- ordered W₀.₂₅Mo₀.₇₅S₂ [Imm2]: vdW-DF-C09 harmonic mean of the directional hole effective masses 0.691 m_0
- W2Mo2SSe7 [P3m1]: DFT (r2SCAN) harmonic mean of the directional hole effective masses 0.982 m_0
- ringwoodite (Mg₂SiO₄): DFT-PBEsol (remark: doubtful) harmonic mean of the directional hole effective masses 7.569 m_0
- PbTaAsO₆ [P312]: DFT (r2SCAN) harmonic mean of the directional hole effective masses 0.623 m_0, Voigt–Reuss–Hill shear modulus 49.59 GPa, E_Hill 130.6 GPa, elastic constant C11 260.7 GPa, elastic constant C12 138.3 GPa
- ordered Sc₀.₂₅In₀.₅Al₀.₂₅N [P4mm], uniaxial [110] strain of +0.8%: DFT-PBE harmonic mean of the directional hole effective masses 0.680 m_0, strain energy per atom 0.452 meV atom⁻¹, longitudinal stress in uniaxial tension (+) or compression (−) 1.619 GPa
- Ba2ScTaO6 [Pmm2], +3% uniaxial strain along [100]: DFT-PBE (remark: doubtful) harmonic mean of the directional hole effective masses 1.638 m_0
- 3R-WS₂, (0001)-plane biaxial strain: -2.25%, cell clamped out of plane: PBEsol+D3(BJ) harmonic mean of the directional hole effective masses 0.597 m_0, strain energy per atom 18.44 meV atom⁻¹, average in-plane stress (tensile positive) -8.387 GPa [measured: WS2 (single layer, P63/mmc): hole mass 0.4 m_e (monolayer, film, 110 K, ARPES)]
- CaAl2ZrO6 [R32]: rSCAN harmonic mean of the directional hole effective masses 1.002 m_0